DFT results

PBEsol gives antifluorite K₂ReBr₆ (remark: not the ground state) a bulk modulus K of 15 GPa.
PBEsol gives the (010) surface of YNiAl3 (space group Pnma) (4.0 Å film) a surface energy of 1.63 J/m2.
PBEsol gives ScPbIO₆ (space group P312) (remark: without LO-TO splitting) a maximum zone-center phonon frequency (no LO-TO splitting) of 658 1/cm.
LDA gives a neutral P vacancy (site 3 of 4) in Al5P4Sb (space group Cm) (50-atom cell, from the pure elements) (remark: doubtful: it includes the strain energy of another functional's geometry) a formation energy E_f of 4.18 eV.
TM gives substitutional Tl on the In site (site 2 of 3) in In₂GaAlSb₄ (space group P4̄m2) (on 1 of 8 sublattice sites) (remark: doubtful: it includes the strain energy of another functional's geometry) a substitution energy E_sub of 0.61 eV.
r2SCAN+D3(BJ) gives a 2D form of B₂S₂O₉ (space group C2) (2L) an electron affinity χ of 2.04 eV.
PBEsol predicts that substitutional Co on the Ni site in ZrNi₂Si₂ (space group I4/mmm) (on 1 of 10 sublattice sites) has a substitution energy E_sub of 0.17 eV.
HSE06 gives KAuSeS (space group I4/m) a mass per unit volume of 5.316 g/cm^3, an avg. NN distance r_NN of 2.660 Å, a length of lattice vector a of 10.98 Å, a c-axis lattice parameter of 7.189 Å, a mean bond length at the Se site for 2-fold coordination of 2.478 Å and a mean bond length at the S site for 2-fold coordination of 2.355 Å.
PBEsol gives substitutional Cl on the I site (1-fold site) in AgTl₂I₃ (space group R3̄) (on 1 of 18 sublattice sites) a substitution energy E_sub of -0.26 eV.
PBEsol predicts that substitutional Ba on the Cs site in CsCaAt₃ (space group P6₃/mmc) (on 1 of 6 sublattice sites) (remark: doubtful: a reported test of magnetic order or of stability may not show what is said of it) has a substitution energy E_sub of 1.35 eV.
r2SCAN predicts that substitutional Fe on the Mn site in Mn₂V₃O₈ (space group C2/m) (on 1 of 4 sublattice sites) has a length of lattice vector a of 10.50 Å, a lattice constant b of 5.782 Å, a c-axis lattice parameter of 4.835 Å, an average distance from the dopant site to its 6 nearest neighbors of 2.120 Å and an atomic volume change ΔΩ/Ω_0 of -0.759 %.
r2SCAN gives a (101)-oriented surface of Sc₂Cu₂Sn (space group P4/mbm) (4.7 Å thick layer) a work function of 3.21 eV.
PET-OMAD-S (machine-learned potential) predicts that Zr6CuAs2 (space group P-62m) has a bulk modulus K of 116 GPa.
HISS+SOC gives a (010)-oriented surface of Li₃TaO₄ (space group C2/m) (6.1 Å thick layer) a calculated VBM–CBM gap of 6.86 eV. Measurements on bulk Li3TaO4 (alloy, Fm-3m) find a band gap of 4.65 eV.
r2SCAN+SOC predicts that substitutional Hf on the Ta site in TaAu₅ (space group Amm2) (on 1 of 6 sublattice sites) has a D(E) averaged from about 0.4 eV below to about 0.4 eV above E_F of 0.487 states/eV per atom.
r2SCAN predicts that Te substituting for P in Ta4CoP (space group P4/mcc) (1 in 4) has a D(E) averaged from about 0.4 eV below to about 0.4 eV above E_F of 0.625 states/eV per atom.